DFT results

CaYSeS [R3m], +2.4% shear strain between [0001] and [1-100]
functional: r²SCAN+rVV10
density of states within about 0.2 eV of the Fermi level: 0.343 states/eV per atom
mean Fermi velocity: 6.364 10⁵ m/s
energy relative to the unstrained cell: 2.730 meV/atom
shear stress: 1.594 GPa

Ba2IrO4 [I4/mmm, No. 139], -0.5% isotropic strain within the (110) plane
functional: DFT (r2SCAN)
theoretical band gap: 0.0 eV
experimental value: Ba2IrO4 (I4/mmm): band gap 0.11 eV (film, 295 K, optical absorption edge)

Ba4PI4Br [C2/m, No. 12]
functional: DFT (PBEsol)
transverse speed of sound in a polycrystal: 1.241 km/s
elastic Debye temperature: 116.8 K

Na2CdSnSe3S [P1, No. 1]
functional: hybrid DFT (HSE06)
theoretical band gap: 2.5 eV

MgCd4Se2Te3 [R3m, No. 160]
functional: vdW-DF2
formation energy: -0.6 eV per atom

Cs4SeS5 [Cm, No. 8]
functional: r²SCAN+D4
mean electronic relative permittivity: 3.667
long-wavelength refractive index (mean over directions): 1.915

CoWN2 [P6_3mc, No. 186]
functional: PET-OMat-S (machine-learned potential)
remark: not the ground state; without LO-TO splitting
highest zone-center phonon frequency: 752 cm⁻¹

Cs2ZrBr6 [P-3m1, No. 164]
functional: DFT (PBEsol)
elastic constant C44: 2.86 GPa
highest zone-centre vibration of the computed cell: 221.7 cm⁻¹
Poisson's ratio (Hill average): 0.292
longitudinal speed of sound in a polycrystal: 2.075 km/s
transverse speed of sound in a polycrystal: 1.125 km/s
elastic Debye temperature: 114.7 K

AuNCO [Cmcm]
functional: MACE-MPA-0+D3(BJ) (machine-learned potential)
formation energy: 0.3 eV per atom

Mg2HgZnS4 [P3m1]
functional: hybrid DFT (HSE06)
theoretical smallest direct gap: 2.170 eV

TiW [Imma, No. 74]
functional: hybrid DFT (HSE06)
formation energy: 0.0 eV per atom

InGaN2 [R-3m, No. 166], cell parameters taken from ScGaN2
functional: hybrid DFT (HSE06)
theoretical band gap: 2.1 eV
experimental value: In0.5Ga0.5N (alloy, wurtzite, P63mc): band gap 1.75 eV (film, 295 K, optical absorption)